Calculations on trigonal Al₂MgSiO₆ (No. 164) (-1.5% isotropic strain within the (0001) plane) with DFT (r2SCAN) yield a computed energy gap of 2.54 eV.
Calculations on Pb4Ta2O9 (P-3m1) with DFT (PBE) yield a mh* (harmonic average over directions) of 1.512 m_0.
Calculations on monoclinic Bi₄Te₃SSe₂ (No. 6) ([001] axis strained uniaxially by -2%) with PET-MAD-S 1.6+D3(BJ) (machine-learned potential) yield a strain energy of 0.989 meV per atom and a stress along the uniaxial loading direction (positive for tension) of -0.523 GPa.
Calculations on monoclinic AlSe (aluminum monoselenide) (No. 12) with r2SCAN+D3(BJ) yield a computed lowest direct band-gap energy E_dir of 2.522 eV.
Calculations on W (Im-3m) (+1% biaxial strain in the (001) plane) with DFT (PBEsol) (remark: doubtful) yield a strain energy of 5.043 meV per atom.
Calculations on rhombohedral AgBiS₂ (silver bismuth sulfide) (No. 166) with revPBE yield a lowest q = 0 optical phonon frequency ν_opt (minus sign if imaginary) of 59.98 1/cm.
With DFT (PBE), we obtain for orthorhombic PbBa₂ (No. 62) (same cell size and shape as Ba₂Sn) an avg. NN distance rNN of 3.553 Å and an average Pb-site bond length (9 nearest neighbors) of 3.767 Å.
Calculations on rutile titanium dioxide (No. 136) (-1.5% isotropic strain within the (001) plane) with DFT (PBE) yield an a-axis lattice constant of 4.577 Å, a length of lattice vector c of 2.998 Å, a ρ of 4.224 g/cc, an avg. NN distance rNN of 1.962 Å, a shortest O–X distance (X in the first shell) of 1.962 Å and a maximum distance from O to its first-shell neighbors of 1.970 Å. When unstrained TiO2 (rutile, P42/mnm) is measured, a = 4.593 Å and the density is 4.23 g/cm³ (natural mineral).
With SevenNet-0 (machine-learned potential), we obtain for hexagonal MoHfN₂ (No. 187) (remark: without LO-TO splitting) a top zone-centre optical mode of 666 1/cm.
With LAK, we obtain for monoclinic AlB₆N₄P₃ (No. 8) (remark: doubtful: it includes the strain energy of another functional's geometry) an enthalpy of formation of -0.36 eV atom⁻¹.
With DFT (PBEsol), we obtain for MgZnSe2 (P3m1) (+2.25% uniaxial strain along [0001]) an a-axis lattice constant of 4.060 Å, a length of lattice vector c of 6.862 Å, a ρ of 4.197 g/cc, an avg. NN distance rNN of 2.485 Å, a shortest Zn–X distance (X in the first shell) of 2.460 Å and a maximum distance from Zn to its first-shell neighbors of 2.484 Å.
With DFT (PBE), we obtain for trigonal ordered In₀.₅Ga₀.₅As (No. 156) a ρ of 5.201 g/cc, an avg. NN distance rNN of 2.543 Å, an a-axis lattice constant of 4.210 Å, a length of lattice vector c of 6.955 Å and an average As-site bond length (4 nearest neighbors) of 2.590 Å.